V9HfO25 (space group P-1) / r2SCAN+U / E_form: -2.35 eV atom⁻¹
Zr6Al2O (space group Fm-3m) / r2SCAN / E_form: -0.87 eV atom⁻¹
BePd2Li2 (space group Immm) / r2SCAN / E_form: -0.37 eV atom⁻¹
Ta2La3N6 (space group I4/mmm) / r2SCAN / E_form: -1.64 eV atom⁻¹
B3C2N5 (space group P3m1) / r2SCAN+rVV10 / E_form: -0.51 eV atom⁻¹
MgHf2 (space group P-3m1) / r2SCAN / E_form: 0.03 eV atom⁻¹
CuCa4AsS3 (space group P6_3/mmc) / r2SCANh / E_form: -1.98 eV atom⁻¹
Ac2Sn2O7 (space group Fd-3m) / r2SCAN / E_form: -2.76 eV atom⁻¹
RbBa2O(PO4) (space group I4/mcm) / r2SCAN / E_form: -2.81 eV atom⁻¹
Zn5S3F4 (space group P-4m2) / r2SCAN+rVV10 / E_form: -1.75 eV atom⁻¹
MoW3 (space group Fm-3m) / r2SCAN / E_form: 0.00 eV atom⁻¹
TaFeNi2O6 (space group R3) / HSE06 / E_form: -2.06 eV atom⁻¹
AgKSe (space group P6_3/mmc) / r2SCAN / E_form: -0.82 eV atom⁻¹
CuYO3 (space group P6_3cm) / r2SCAN+U / E_form: -2.25 eV atom⁻¹
RhAcSi3 (space group C2/m) / r2SCAN / E_form: -0.75 eV atom⁻¹
WTa2N3 (space group P-62m) / r2SCAN / E_form: -1.00 eV atom⁻¹
In14BiAgLa16O48 (space group P-1) / r2SCANh / E_form: -2.73 eV atom⁻¹
CoLi2Cs2O4 (space group P-1) / r2SCAN+U / E_form: -1.61 eV atom⁻¹
SmAgTe2 (space group P-421m) / r2SCAN+rVV10 / E_form: -1.08 eV atom⁻¹
oldhamite (calcium monosulfide) / r2SCAN / E_form: -2.46 eV atom⁻¹ [observed: formation enthalpy = -480 kJ/mol (298 K)]
Co4NbSb2Te2 (space group P4_2/m) / r2SCAN / E_form: -0.07 eV atom⁻¹
RuZn2H6 (space group Fm-3m) / r2SCAN / E_form: 0.04 eV atom⁻¹
CdAg2Si2P4 (space group I-4) / r2SCAN+rVV10 / E_form: 0.00 eV atom⁻¹
Co3BeSi2 (space group P212121) / r2SCAN / E_form: -0.41 eV atom⁻¹